Calculated properties

Pt2ZnGe2 (space group P-3m1), at 4 GPa by r2SCAN meta-GGA -> volume 16.3 Å³/atom
ZrSSe (space group Pmn2₁) by HSE06+D3(BJ) -> volume 23.0 Å³/atom
Cu₂MgSiS₂TeSe (space group Cc) by DFT (PBEsol) -> volume 21.4 Å³/atom
CdTa₄C₂As (space group P6̄m2) by SevenNet-0 (machine-learned potential) -> volume 15.3 Å³/atom
Al₅Ni₃PtCo (space group I4mm), biaxially strained by +3% in the (001) plane by DFT (PBEsol) -> volume 12.3 Å³/atom
RhCo₃Ir₂ (space group Pmm2) by r2SCAN meta-GGA -> volume 12.7 Å³/atom
Cr₂La₂CSi₂ (space group I4/mmm), under an applied pressure of 4 GPa by HSE06 hybrid DFT -> volume 17.4 Å³/atom
Rh2AlIn (space group P-3m1) by r2SCAN meta-GGA -> volume 14.9 Å³/atom
LuCuO3 (space group Pbcm) by r2SCAN meta-GGA -> volume 11.6 Å³/atom
SrBi2TiO6 (space group R3), at 6 GPa by DFT (PBEsol) -> volume 13.8 Å³/atom
Hf₃Y₄ (space group I4/mmm) by HSEsol (remark: doubtful: it relaxed to a cell whose proportions differ from the given one's by over 8%) -> volume 27.5 Å³/atom
C6H4ClNO2 (space group P-1), at 1.5 GPa by rVV10 -> volume 10.0 Å³/atom; vs lab value: C6H4ClNO2 (P-1) at ambient pressure: volume 11.01 Å³/atom (90 K, diffraction)
AuPO₂ (space group Pm) by rev-vdW-DF2 -> volume 15.3 Å³/atom
ZnScInO₄ (space group R3m), biaxially strained by -1% in the (0001) plane by WC -> volume 12.5 Å³/atom
Nb₂LiNaSe₄ (space group P3̄m1) by mBEEF -> volume 19.0 Å³/atom
V2Mn4GeSi (space group P4/mmm) by HSE06 hybrid DFT -> volume 11.3 Å³/atom
Ir₃YSi₂ (space group P6/mmm) by DFT (PBEsol) -> volume 16.0 Å³/atom
HgGe₂O₅ (space group P1̄) by DFT (PBEsol) -> volume 11.8 Å³/atom
Sn₅Si₃Ge₂ (space group Cm) by r2SCAN+rVV10 -> volume 27.3 Å³/atom
Pd₅Ni₅Fe₂ (space group Pmm2), Pmm2 ordered phase, 67% dissimilar pairs by r2SCAN meta-GGA -> volume 12.8 Å³/atom
SnGe₂SiSe₈ (space group P4̄), biaxially strained by -0.5% in the (100) plane by HSE06 hybrid DFT -> volume 29.0 Å³/atom
cobalt digermanide (space group P4₂/mnm), biaxially strained by +3% in the (001) plane by HSE06 hybrid DFT -> volume 16.7 Å³/atom
Zn₇S₅SeTe (space group R3m), ε_[0001] = +0.5%, uniaxial by HSE06 hybrid DFT -> volume 21.7 Å³/atom
Ti2ZnN (space group P63/mmc), +2% biaxial strain in the (0001) plane by r2SCAN meta-GGA -> volume 13.4 Å³/atom
InSH (space group Pm), ε_[001] = +1%, uniaxial by rev-vdW-DF2 -> volume 22.9 Å³/atom
MoTiHf₂N₂ (space group Amm2) by AM05 -> volume 13.5 Å³/atom
Ti5As3 (space group P63/mcm) by DFT (PBEsol) -> volume 15.4 Å³/atom
Hf3Pt (space group Pm-3n) by DFT (PBEsol) -> volume 19.0 Å³/atom
Sn₃SeTe₂ (space group C2/c), biaxially strained by -0.8% in the (001) plane by r2SCAN meta-GGA -> volume 30.4 Å³/atom
Ti2Fe2RhCuAl2 (space group P-4m2) by PET-OMat-S (machine-learned potential) -> volume 13.1 Å³/atom
Pt8Ge (space group I4/mmm) by DFT (PBEsol) -> volume 15.0 Å³/atom
Ca2ZrPdO6 (space group Fm-3m) by OFR2 -> volume 12.5 Å³/atom